First-principles data

Si11As7 (space group P2/m) was studied in DFT-r2SCAN, where its density equals 2.98 g/cm³, its energy above competing phases equals 30 meV/atom and its cohesive energy equals 4.04 eV/atom.

Within DFT-HSE06, Li2Nb4O11 (space group Cc) is found to have a calculated least direct gap of 4.70 eV, a calculated band gap with spin-orbit coupling of 4.47 eV, a density of 4.53 g/cm³ and an energy above competing phases of 35 meV/atom.

Within r2SCAN, with a whole hole, SrB2O3F2 (space group P31m) (element: B, hole: whole) is found to have a first inflection of the B K edge with a whole hole of 196.2 eV, a first peak of the B K edge with a whole hole of 196.5 eV, a cross-section at the first peak of the B K edge with a whole hole of 10.958 Mb and a tallest peak of the B K edge with a whole hole of 196.5 eV.

Within Boltzmann equation in r2SCAN+rVV10, Se3Sr (space group Pca2_1) is found to have a share of the lattice thermal conductivity that is tunnelling between modes in r2SCAN with dispersion forces at 300 K of 38 %, a ratio of the best direction's lattice thermal conductivity to the worst's at 300 K by the Boltzmann equation in r2SCAN of 1.09, a lattice thermal conductivity in its worst direction at 300 K by the Boltzmann equation in r2SCAN of 0.57 W/(m K), a mean width of the phonons, as a share of their frequency, in r2SCAN with dispersion forces at 300 K of 4.4 % and a mean lattice thermal conductivity at 300 K by the Boltzmann equation in r2SCAN of 0.59 W/(m K).

Within DFT-r2SCAN, N7Sc6Zr (space group R-3) is found to have a resistivity at 300 K of a square wire 8 nm wide in r2SCAN of 43.5 μΩ cm.

Ca4FN2 (space group P4/mmm) was studied in DFT-r2SCAN, where its root-mean-square Fermi velocity equals 1.82 10⁵ m/s.

Within a fit to the RPA's screening (on r2SCAN's bands), BiGeAsO6 (space group P312) is found to have an inverse range of the screening of 1.40 Å⁻¹.

LiGaO2 (space group Cm) was studied in DFT-r2SCAN, where its electron effective mass equals 0.59 m_e.

F2KNbO2 (space group Ama2) was studied in r2SCAN, of the electrons alone, at long wavelengths, where its birefringence equals 0.436 and its refractive index equals 1.783.

Be2F6LiNO (space group P3_121) was studied in r2SCAN+D3, where its density equals 2.12 g/cm³ and its energy above competing phases equals 30 meV/atom.

B4Rh5Sr2 (space group Fmmm) was studied in DFT-r2SCAN, where its volume equals 14.3 Å³/atom. In experiments on it, the volume is 14.64 Å³/atom (diffraction).

Within r2SCAN+rVV10, the (1 0 0) surface plane of F2OS (space group Pmn2_1) is found to have a surface energy of 0.08 J/m2.

Within DFT-r2SCAN, rock-salt GeSe (space group Fm-3m) is found to have a formation energy of -0.14 eV/atom. Measurements on GeSe (Pnma) find a formation enthalpy of -50.3 kJ/mol, or -0.26066 eV/atom (298.15 K).

Bi3Se6Te (space group P2_1/m) was studied in r2SCAN+rVV10, where its spin polarisation of the current, negative for the minority spin equals 0.00 %, its root-mean-square Fermi velocity equals 8.64 10⁵ m/s, its lowest plasma frequency of any direction equals 0.16 eV, its resistivity times mean free path equals 134.2 10⁻¹⁶ Ω m², its resistivity times mean free path, along the best axis equals 45.3 10⁻¹⁶ Ω m² and its plasma frequency along a equals 0.25 eV.

CuCdBeAlTe4 (space group I-4) was studied in first-order quasi-harmonic phonons in HSE06 (with r2SCAN's k-mesh correction), where its volume at 300 K with vibrations by HSE06 equals 28.13 Å³ per atom and its share of the positive part of the expansion at 300 K that modes with a negative Grüneisen parameter cancel, by HSE06 equals 6 %.

Al2B8Co7Fe2 (space group Immm) was studied in DFT-r2SCAN, where its shear modulus equals 150 GPa and its Young's modulus equals 373 GPa.

Within r2SCAN+U, LiFeO2 (space group Pna21) (remark: without LO-TO splitting) is found to have a highest zone-center phonon of 687 cm-1.

O6Pb2TiZr (space group R3m) was studied in DFT-r2SCAN, where its magnetic moment equals 0.00 μB/atom.

CdHg2MgTe4 (space group I-42m) was studied in AMSET without the carriers' screening of phonons (r2SCAN's bands fitted to HSE06's, with spin-orbit coupling), where its share of polar phonons in the pure crystal's scattering of holes at 300 K equals 97 %, its ratio of the best axis's peak power factor with holes at 300 K by AMSET to the worst axis's at that doping equals 1.1, its peak power factor with holes at 300 K by AMSET along the best axis equals 7.0 μW/(cm K²), its conductivity with 10¹⁹ holes per cm³ at 300 K by AMSET equals 49 S/cm and its mobility with 10¹⁹ holes per cm³ at 300 K by AMSET equals 30 cm²/(V s).

GaGeLi2NO3 (space group Ama2) was studied in a calculation of effective masses (r2SCAN on HSE06's structure, without spin-orbit coupling), where its density-of-states mass of the electrons equals 0.37 mₑ, its density-of-states mass of the holes equals 4.26 mₑ, its mean hole mass equals 3.09 mₑ, its electrons' least distance to the next band, among the states near their edge equals 2.78 eV, its electron mass in the lightest direction equals 0.35 mₑ and its electron mass in the heaviest direction equals 0.40 mₑ.

Within r2SCAN+U, the (0 1 1) surface plane of CuLaO3 (space group Cmme) is found to have a surface energy of 0.74 J/m2.

Within r2SCAN's bands fitted to HSE06's (with spin-orbit coupling), CaO2 (space group Cmce) (temperature: 600, bands: hse06, doping: 21) is found to have a band gap of the bands used, in HSE06 with spin-orbit coupling, negative for an overlap of 4.94 eV.

Within DFT-r2SCAN, OSb2Ti6 (space group P-3m1) is found to have a density of 6.35 g/cm³, a cohesive energy of 4.98 eV/atom and a states at Fermi level of 0.837 per eV per atom.

Within DFT-r2SCAN, Cs7ORb2Te (space group Cmcm) is found to have a volume of 79.6 Å³/atom.